Simulation summary

| compound | symmetry | experiment | method | remark | result |
|---|---|---|---|---|---|
| CuCsO | I4/mmm | - | r2SCAN, of the electrons alone, at long wavelengths | - | birefringence 0.165; n 1.944 |
| SnIr2Sr2 | Immm | - | r2SCAN+rVV10 | - | modulus of rigidity 39 GPa; Young's modulus (Y) 101 GPa |
| SbSiTe3 | R-3 | band gap 0.6 eV (powder, optical absorption edge) | HSE | - | calculated energy gap 0.96 eV |
| GaGe2Sb | I-42d | - | r2SCAN+rVV10 | - | net magnetization 0.00 Bohr magnetons per atom |
| Fe9Al7O24 | P1 | - | r2SCAN+U | - | compression modulus 198 GPa |
| Ni2MgNd2 | P4/mbm | - | r²SCAN | 4f moments left out | net magnetization 0.00 Bohr magnetons per atom |
| ZrP2 | Pnma | - | r²SCAN | - | ΔHf -1.08 eV atom⁻¹ |
| CrGaTeO6 | P42nm | - | Boltzmann equation in r2SCAN+U | without scattering by spins | ratio of maximum to minimum directional lattice thermal conductivity at room temperature from the Boltzmann transport equation with r2SCAN+U 1.13; κ_lat along the lowest-conductivity axis (T = 300 K, BTE, r²SCAN+U) 25.79 W/m-K; r2SCAN+U direction-averaged lattice thermal conductivity κL at room temperature 26.9 W/m-K |
| Mg3K2SiP4 | C222 | - | HSE | - | calculated energy gap 1.97 eV |
| huntite-type NdCr3B4O12 | - | - | r2SCAN+U | - | V/N 9.9 A^3/atom |
| Ga5As3Te3 | Pmm2 | - | r2SCAN+rVV10 | - | Debye-averaged speed of sound 2.68 km s⁻¹; max. P-wave velocity VP over all directions 4.54 km s⁻¹; speed of the slowest acoustic mode in its slowest direction 1.85 km s⁻¹; characteristic acoustic impedance of the polycrystalline material 23.1 MRayl; amorphous limit of the lattice thermal conductivity at room temperature from the Cahill model 0.54 W/m-K |
| Al3ZnCu6 | P21/m | - | r²SCAN | - | net magnetization 0.00 Bohr magnetons per atom |
| La2N2S | C2/m | - | r²SCAN | - | compression modulus 94 GPa |
| cubic Ti2C | - | - | r2SCAN+rVV10 | - | compression modulus 151 GPa |
| BeZnO2 | Pna21 | - | HSE06 with spin-orbit coupling | - | HSE06 band gap including spin–orbit coupling 4.70 eV |
| N2S3O (010) | Cc | - | r2SCAN+rVV10 | perhaps lowered by a distortion | surface energy σ 0.17 J m-2 |
| CdPt7Si2 | I4/mmm | - | r²SCAN | - | net magnetization 0.00 Bohr magnetons per atom |
| SnMgNa2Te4 | I-42m | - | r2SCAN+rVV10 | - | mass density 4.75 g cm⁻³; energy above the convex hull of competing phases 12 meV per atom; cohesive energy 2.96 eV atom⁻¹ |
| antifluorite Na2Te | - | - | r²SCAN | - | max. principal κL (300 K, BTE, r2SCAN) 3.87 W/m-K |
| InHg2AgSe4 | Cm | - | Boltzmann equation in the hybrid HSE06 | - | coherence fraction κC/κL at room temperature (HSE06, BTE) 20.01 %; mode-averaged phonon linewidth normalized by frequency at room temperature with the HSE06 hybrid functional 8.0 % |
| HgAg4Ge2S7 | Cc | - | r2SCAN+rVV10 | - | lowest phonon frequency among zone-center optical and cell-doubling modes (dispersion-corrected r2SCAN) 17 1/cm |
| BiCs3 | Fm-3m | band gap 0.55 eV (β) | evGW0 | - | calculated energy gap 1.43 eV |
| RhY2Ge | Amm2 | - | r²SCAN | - | modulus of rigidity 32 GPa; Young's modulus (Y) 87 GPa |
| Th2C | R-3m | - | r²SCAN | - | ΔHf -0.26 eV atom⁻¹ |
| GaMg2AgTe4 | I-42m | - | r2SCAN+rVV10 | - | V/N 31.8 A^3/atom |
| FeCu3Na4O8 | R-3m | - | r2SCAN+U, Reuss's bound at 300 K | - | Reuss-averaged bulk modulus at room temperature from r2SCAN with a Hubbard U correction 116.6 GPa |
| ordered In0.5Ga0.5Se0.5S0.5 (0001) | P-3m1 | - | r2SCAN+rVV10 | - | valence band maximum below the vacuum level 5.81 eV |
| TlMgBa3 | Cmcm | - | r2SCAN+rVV10 | - | net magnetization 0.00 Bohr magnetons per atom |
| sulvanite NbCu3Se4 | P-43m | - | phonons at Γ and the response to a field (r2SCAN+rVV10) | - | static permittivity entered in the AMSET transport calculation 7.5; effective polar optical phonon energy 33 meV |
| HfMgN2 | I41/amd | - | r2SCAN with the gap of HSE06, with independent particles | - | maximum principal index of refraction at λ = 1310 nm 2.66 |
| ZnInAsS | R3m | - | r2SCAN+rVV10 | - | max. principal κL (300 K, BTE, r2SCAN) 8.74 W/m-K |
| CaFeSi2O6 | C2/c | - | r²SCAN | - | largest local moment 3.45 Bohr magnetons; E(lowest non-FM order) − E(FM) -2 meV per magnetic atom |